We ran r2SCAN+D4 on Bi₁₂S₂₃I in Cm and found that its maximum atom-resolved spin moment is 0.377 Bohr magnetons. When the neutral point defect V_I in MnRb₂I₆ in Fm3̄m (36-atom supercell) is calculated with DFT-r2SCAN, the maximum atom-resolved spin moment is 4.056 Bohr magnetons. We ran DFT-r2SCAN on Te substituting for Bi in Bi4Si3O12 in I-43d (1 in 8) (remark: doubtful: the result may have an error that comes from the set-up or the analysis) and found that its maximum atom-resolved spin moment is 0.217 Bohr magnetons. When NiCsC₂N₂Br in I4/mmm is calculated with DFT-HSE06, the maximum atom-resolved spin moment is 1.565 Bohr magnetons. When CaTi2O4-type Cr₂MgO₄ is calculated with DFT-r2SCAN (remark: not the ground state), the maximum atom-resolved spin moment is 2.552 Bohr magnetons. Experiment gives Cr2MgO4 (I41/amd) an ordered moment of 2.08 μB (for Cr, neutron diffraction). When the (010) surface of MoInO4 in Cmmm (6.8 Å film) is calculated with DFT-r2SCAN, the maximum atom-resolved spin moment is 0.677 Bohr magnetons. We ran DFT-r2SCAN on RuFrF₆ (112̄0) in R3̄m (12.2 Å thin film) and found that its maximum atom-resolved spin moment is 1.836 Bohr magnetons. When the (110) surface of Cs2NaCrF6 in Fm-3m (9.2 Å film) is calculated with LDA+U, the maximum atom-resolved spin moment is 2.823 Bohr magnetons.